First-principles data

WNbP2Br2 (P-6m2) by LDA => density of electronic states g(E) within roughly 0.2 eV on either side of the Fermi level 0.650 states/eV per atom
wurtzite CdS by PBE+D3(BJ) => V/N 25.6 Å³/atom [experimental value: volume = 25.12 Å³/atom (diffraction)]
Co$_3$Ag (P$\bar{6}$m2) by LDA (remark: doubtful: it includes the strain energy of another functional's geometry) => formation energy per atom 0.28 eV atom⁻¹
Ti$_4$CrAlN$_2$ (P$\bar{6}$m2), uniaxial strain ε = -0.5% along [0001] by GGA-PBEsol => V/N 12.5 Å³/atom
YPb$_2$PS$_6$ (Fm$\bar{3}$m) by PET-MAD-S 1.6 (machine-learned potential) => lowest zone-center optical phonon frequency (negative if imaginary) -167.2 cm⁻¹
cinnabar (HgS) (P3$_2$21) by revPBE+D3(BJ) (remark: without LO-TO splitting) => highest-frequency Γ mode without LO–TO splitting 312 cm⁻¹ [experimental value: highest zone-centre phonon = 342 cm⁻¹ (Raman and infrared spectroscopy)]
Ga$_4$NPAs$_2$ (Pmm2) by LDA => computed band gap 0.00 eV
ordered AlSb$_{0.75}$As$_{0.25}$ (P$\bar{4}$3m) by LAK => hole eff. mass (directional harmonic avg.) 0.212 m_e
ordered Cd$_{0.8}$Hg$_{0.2}$S (Cm) by MACE-MPA-0+D3(BJ) (machine-learned potential) => V/N 25.5 Å³/atom
K2Au3 (Immm), +3.6% biaxial strain in the (001) plane by r2SCAN+D3(BJ) => density of electronic states g(E) within roughly 0.2 eV on either side of the Fermi level 0.196 states/eV per atom
TaPtS$_2$Se$_2$ (P$\bar{3}$m1) by PBE+D3(BJ) => V/N 19.7 Å³/atom
YNbCoAu (Amm2), -0.75% uniaxial strain along [001] by SevenNet-l3i5 (machine-learned potential) => ΔE vs. the undeformed cell 0.086 meV atom⁻¹, σ$_{uniaxial}$ (tensile > 0) -0.194 GPa